First-principles data

Formula	Space group	Case	lab value	Functional	Remark	Result
ScAl<sub>2</sub>N<sub>3</sub>	I-4m2	-	-	PET-OMat-S (machine-learned potential)	-	lowest optical-branch frequency at the BZ center (negative for an imaginary mode) 215.4 cm⁻¹
CdAgSb	F-43m	-	-	revTPSS	-	calculated E<sub>gap</sub> 0.00 eV
BeTiSi	P6<sub>3</sub>/mmc	-	-	PBEsol	without LO-TO splitting	highest optical phonon frequency at Γ 706 cm⁻¹
graphite (C)	P6<sub>3</sub>/mmc	+1% biaxial strain parallel to (0001), zero out-of-plane strain	-	rev-vdW-DF2	-	mean nearest-neighbour (NN) spacing 1.437 Å; shortest C nearest-neighbour distance 1.437 Å; first-shell C bond distance (max.) 1.437 Å
TaRhW2	P4/mmm	-	-	LDA	-	cell volume per atom 15.5 Å³ per atom
Al<sub>2</sub>AsSb	P-4m2	-	-	PBEsol	doubtful	one-third of the trace of the high-frequency dielectric tensor 11.27; orientationally averaged refractive index in the long-wavelength limit 3.358
Zn<sub>2</sub>STe	R3m	-1.5% [0001] uniaxial strain	-	WC	doubtful: the gap is so narrow that the bands may be inverted	orientationally averaged effective hole mass (harmonic average) 0.192 m0
ZnIn<sub>2</sub>	Fm-3m	using the AuIn<sub>2</sub> cell parameters	-	PBEsol	-	density of states within about 0.2 eV of the Fermi energy 0.353 states/eV per atom; ħω_p (directional average) 8.474 eV; ρ × λ (directional average) 9.160 10⁻¹⁶ Ω m²
GaAl<sub>2</sub>BN<sub>4</sub>	I-42m	+1.6% isotropic strain within the (100) plane	-	LDA	-	calculated minimum vertical band gap 3.000 eV
zinc-blende AlP	F-43m	+1% [111] uniaxial strain	-	RPBE	-	E(ε) − E(0) 0.970 meV per atom; tension-positive uniaxial stress 1.474 GPa
InAl<sub>2</sub>P<sub>2</sub>As	I-4m2	-	-	PBE	-	heat of formation -0.45 eV/atom
NiCuAl<sub>2</sub>	P4/mmm	-	-	PBEsol	-	cell volume per atom 12.3 Å³ per atom
In2AlP2As	P3m1	-	-	MACE-MPA-0 (machine-learned potential)	-	heat of formation -0.32 eV/atom
TaVN	P3m1	-	-	r2SCAN	-	density of states within about 0.2 eV of the Fermi energy 0.488 states/eV per atom; Fermi-surface average of v<sub>F</sub> 4.716 10⁵ m/s; G<sub>H</sub> 132.3 GPa; Young's modulus E in the Hill approximation 340.7 GPa; elastic stiffness c11 480.1 GPa; elastic stiffness c12 127.2 GPa
NbMo	Pm-3m	-	-	LAK	-	density of states within about 0.2 eV of the Fermi energy 0.628 states/eV per atom; Fermi-surface average of v<sub>F</sub> 7.737 10⁵ m/s
moissanite-6H (SiC)	-	+1.6% [0001] uniaxial strain	unstrained SiC (6-layer polytype, P63mc): volume 10.36 Å³/atom (diffraction)	PET-OMAD-S (machine-learned potential)	-	cell volume per atom 10.5 Å³ per atom